Computed values

| formula | space group | case | theory | calculated band gap Eg [eV] | expt. |
|---|---|---|---|---|---|
| HfTaNbC3 | I4mm | (110) surface, 6.7 Å film | r2SCAN | 0.00 | - |
| Sc3AlN4 | C2/m | - | HSE03 | 1.14 | - |
| ceria (CeO2) | - | (111)-oriented surface, 6.3 Å film | PBE+D3(BJ) | 1.76 | bulk CeO2 (cubic, Fm-3m): band gap 3.2 eV |
| AgAu(101) | No. 123 | 9.4 Å film | PBEsol | 0.00 | - |
| BaCO3 | Pnma | (001) surface, 13.3 Å film | LDA | 3.66 | - |
| CdBiS2Br | No. 12 | - | PBEsol | 1.70 | - |
| Ti4NbN5(100) | No. 87 | 10.2 Å film | r2SCAN | 0.00 | - |
| CoCu | C2/m | (100) surface, 8.2 Å film | PBE | 0.00 | - |
| hexagonal close-packed zinc(10-10) | - | 13.6 Å film | PBEsol | 0.00 | bulk Zn (P63/mmc): band gap 0 eV (a metal, no gap) |
| BiSb3Se2Te3S | - | 2D sheet | HSE06@PBE | 0.91 | - |
| SnPbS2 | - | (110) slab, about 12 Å thick ({100} on the underlying cubic axes) | r2SCAN | 1.25 | - |
| SnO2 | I-42d | (110) surface, 8.3 Å film | r2SCAN | 1.95 | bulk SnO2 (rutile, P42/mnm): band gap 3.5 eV |
| Cs2BrCl(11-20) | No. 166 | 5.0 Å film | PBE | 4.19 | - |
| 4H-tin disulfide | - | - | HSE06@PBE | 1.90 | band gap 2.22 eV (4-layer polytype, optical absorption) |
| CsKPb2Br6 | Amm2 | - | HSE06@PBE | 2.56 | - |
| NaLiAl2S4 | No. 156 | - | PBEsol | 0.25 | - |
| MnAl | P4/mmm | - | PBEsol | 0.00 | - |